Q: What does PET-OMat-S (machine-learned potential) give for orthorhombic CdMg₂Se₂Te [No. 36]?
A: The Hill-averaged shear modulus GH is 14.60 GPa, the polycrystalline Young's modulus (Hill) is 39.15 GPa, the Poisson's ratio (Voigt–Reuss–Hill average) is 0.341, the longitudinal sound speed in the polycrystalline material is 3.829 km/s, the polycrystalline shear wave velocity is 1.883 km/s and the elastic-constant Debye temperature TD is 202.6 K.

Task: estimate the PET-OMat-S (machine-learned potential) result for tetragonal GaAgPd₄P [No. 123].
Answer: Hill-averaged shear modulus GH 49.60 GPa, polycrystalline Young's modulus (Hill) 133.5 GPa, elastic stiffness c11 193.1 GPa, elastic stiffness c12 139.1 GPa, elastic stiffness c13 102.1 GPa and elastic stiffness c33 221.1 GPa

Q: What does PET-OMAD-S (machine-learned potential) give for tetragonal ZnTi₂Zr₃ [No. 123]?
A: The Hill-averaged shear modulus GH is 27.17 GPa, the polycrystalline Young's modulus (Hill) is 74.25 GPa, the elastic stiffness c11 is 127.8 GPa, the elastic stiffness c12 is 68.31 GPa, the elastic stiffness c13 is 84.63 GPa and the elastic stiffness c33 is 104.4 GPa.

Measurements on Te (P3121) find a shear modulus of 16 GPa (trigonal), a Young's modulus of 41.2 GPa (291 K), a C11 of 32.7 GPa (trigonal, single crystal), a C12 of 8.6 GPa (trigonal, single crystal, constant electric field), a C13 of 25.7 GPa (single crystal) and a C33 of 70.8 GPa (trigonal, single crystal, 298 K).
Task: estimate the PET-OMAD-S (machine-learned potential) result for trigonal Te [No. 152].
Answer: Hill-averaged shear modulus GH 26.37 GPa, polycrystalline Young's modulus (Hill) 62.60 GPa, elastic stiffness c11 50.37 GPa, elastic stiffness c12 11.01 GPa, elastic stiffness c13 28.44 GPa and elastic stiffness c33 87.61 GPa

Task: estimate the PET-OMAD-S (machine-learned potential) result for rhombohedral Al₅Nb [No. 167].
Answer: Hill-averaged shear modulus GH 81.49 GPa, polycrystalline Young's modulus (Hill) 192.6 GPa, elastic stiffness c11 181.3 GPa, elastic stiffness c12 37.12 GPa, elastic stiffness c13 62.71 GPa and elastic stiffness c33 234.4 GPa

Task: estimate the PBEsol result for monoclinic AuCsS₃ [No. 15].
Answer: Hill-averaged shear modulus GH 6.38 GPa, polycrystalline Young's modulus (Hill) 16.48 GPa, Poisson's ratio (Voigt–Reuss–Hill average) 0.292, longitudinal sound speed in the polycrystalline material 2.071 km/s and polycrystalline shear wave velocity 1.122 km/s

Q: What does PET-OMat-S (machine-learned potential) give for tetragonal ScCu₂CrN [No. 123]?
A: The Hill-averaged shear modulus GH is 51.77 GPa, the polycrystalline Young's modulus (Hill) is 136.0 GPa, the ω_max(Γ) of the simulation cell is 539.3 cm-1, the Poisson's ratio (Voigt–Reuss–Hill average) is 0.314, the longitudinal sound speed in the polycrystalline material is 5.526 km/s and the polycrystalline shear wave velocity is 2.879 km/s.

Task: estimate the PET-OMat-S (machine-learned potential) result for RuW2AlN4 [P3m1].
Answer: Hill-averaged shear modulus GH 57.12 GPa, polycrystalline Young's modulus (Hill) 158.2 GPa, elastic stiffness c11 265.6 GPa, elastic stiffness c12 159.5 GPa, elastic stiffness c13 235.3 GPa and elastic stiffness c33 454.0 GPa

Q: What does SevenNet-0 (machine-learned potential) give for WMoRu5Ir [Amm2]?
A: The Hill-averaged shear modulus GH is 70.47 GPa, the polycrystalline Young's modulus (Hill) is 196.8 GPa, the Poisson's ratio (Voigt–Reuss–Hill average) is 0.396, the longitudinal sound speed in the polycrystalline material is 5.399 km/s, the polycrystalline shear wave velocity is 2.240 km/s and the elastic-constant Debye temperature TD is 309.8 K.

Task: estimate the PET-MAD-S 1.6 (machine-learned potential) result for trigonal InBaO₆I [No. 149].
Answer: Hill-averaged shear modulus GH 34.67 GPa, polycrystalline Young's modulus (Hill) 91.55 GPa, elastic stiffness c11 173.3 GPa, elastic stiffness c12 94.34 GPa, elastic stiffness c13 48.00 GPa and elastic stiffness c33 94.91 GPa

Task: estimate the SG4 result for tetragonal Bi₂Mg₂NaRb [No. 99].
Answer: Hill-averaged shear modulus GH 9.07 GPa, polycrystalline Young's modulus (Hill) 22.98 GPa, elastic stiffness c11 49.62 GPa, elastic stiffness c12 5.74 GPa, elastic stiffness c13 9.91 GPa and elastic stiffness c33 15.71 GPa

Q: What does vdW-DF3-opt1 give for trigonal Ag₂SrSe₂ [No. 164]?
A: The Hill-averaged shear modulus GH is 18.41 GPa, the polycrystalline Young's modulus (Hill) is 49.93 GPa, the elastic stiffness c11 is 92.25 GPa, the elastic stiffness c12 is 43.34 GPa and the elastic stiffness c13 is 40.33 GPa.

Task: estimate the SevenNet-0 (machine-learned potential) result for monoclinic LaBa₃O₄ [No. 12].
Answer: Hill-averaged shear modulus GH 27.68 GPa, polycrystalline Young's modulus (Hill) 72.85 GPa, Poisson's ratio (Voigt–Reuss–Hill average) 0.316, longitudinal sound speed in the polycrystalline material 4.107 km/s, polycrystalline shear wave velocity 2.130 km/s and elastic-constant Debye temperature TD 257.6 K

Q: What does PBEsol give for monoclinic TlNaS₅ [No. 8]?
A: The Hill-averaged shear modulus GH is 9.40 GPa, the polycrystalline Young's modulus (Hill) is 23.83 GPa, the Poisson's ratio (Voigt–Reuss–Hill average) is 0.268, the longitudinal sound speed in the polycrystalline material is 2.759 km/s and the polycrystalline shear wave velocity is 1.554 km/s.

Q: What does PET-MAD-S 1.6 (machine-learned potential) give for Cd3ZnS2Te2 [Pmm2]?
A: The Hill-averaged shear modulus GH is 17.63 GPa, the polycrystalline Young's modulus (Hill) is 47.27 GPa, the Poisson's ratio (Voigt–Reuss–Hill average) is 0.341, the longitudinal sound speed in the polycrystalline material is 3.716 km/s, the polycrystalline shear wave velocity is 1.825 km/s and the elastic-constant Debye temperature TD is 200.2 K.

Q: What does SevenNet-0 (machine-learned potential) give for cubic WYbF₆ [No. 225]?
A: The Hill-averaged shear modulus GH is 20.20 GPa, the polycrystalline Young's modulus (Hill) is 55.07 GPa, the elastic stiffness c11 is 138.3 GPa, the elastic stiffness c12 is 31.40 GPa, the elastic stiffness c44 is 9.07 GPa and the Poisson's ratio (Voigt–Reuss–Hill average) is 0.363.